First-principles data

## TaMoRh2 (P4/mmm), 3 + 3 superlattice
DFT (PBEsol) results
energy of formation: -0.3 eV per atom

## Y4PdPtAl2 (Pmm2), 2 + 2 superlattice
DFT (r2SCAN) results
energy of formation: -0.8 eV per atom

## Ir2Ni3 (I4/mmm)
DFT (PBEsol) results
volume: 12 Å³ per atom

## Y3ZrRh4 (P4/mmm)
DFT-LDA results
density of states within about 0.4 eV of the Fermi level: 0.577 states/eV per atom

## Zn2SeS (P-4m2), 4 + 4 superlattice
hybrid DFT (HSE06) results
mean electron mass: 0.16 electron masses

## Sc2NiPd (P4/mmm), 2 + 2 superlattice
DFT (PBEsol) results
density: 6.469 g/cm³
mean distance to the nearest neighbour: 2.756 Å
lattice constant a: 3.181 Å
lattice constant c: 12.94 Å
mean distance from Pd to its 8 nearest neighbours: 2.813 Å
mean distance from Ni to its 8 nearest neighbours: 2.729 Å

## HfTiCo2Pd2In2 (P4/nmm), 2 + 2 superlattice
DFT (PBEsol) results
volume: 15 Å³ per atom

## Mg2Cd4S4TeSe (Cm)
DFT (PBEsol) results
mean electron mass: 0.14 electron masses

## HfTiZr2S2Se6 (Pm), 1 + 1 superlattice
DFT-LDA results
volume: 22 Å³ per atom

## Ag2InGaO4 (P2/m), 1 + 1 superlattice
hybrid DFT (HSE06) results
density: 7.182 g/cm³
mean distance to the nearest neighbour: 2.049 Å
lattice constant a: 5.468 Å
lattice constant b: 3.148 Å
lattice constant c: 6.510 Å
β of the conventional cell: 106.7 °

## Ti4GeB2P (P-6m2)
LAK results
density of states within about 0.4 eV of the Fermi level: 0.409 states/eV per atom

## LaGaSe2 (Pmn21)
DFT (r2SCAN) results
lattice constant a: 4.331 Å
lattice constant b: 7.821 Å
lattice constant c: 5.911 Å
density: 6.079 g/cm³
mean distance to the nearest neighbour: 2.732 Å
mean distance from Se to its nearest neighbour: 2.687 Å

## chromium(IV) oxide (CrO2) (R3m)
DFT-LDA results
remark: doubtful: the gap is so narrow that the bands may be crossed or inverted
calculated band gap: 0.1 eV

## NaTmSe2 (R-3m)
PBEsol+SOC results
net moment: 0.4 μB per atom

## strontium monoxide (SrO) (P63/mmc)
PET-OMAD-S (machine-learned potential) results
bulk modulus: 87 GPa
experiment: SrO (Fm-3m): bulk modulus 91.2 GPa

## Ca2Ni3CuSiGe (P3m1), 1 + 1 superlattice
WC results
density of states within about 0.4 eV of the Fermi level: 0.510 states/eV per atom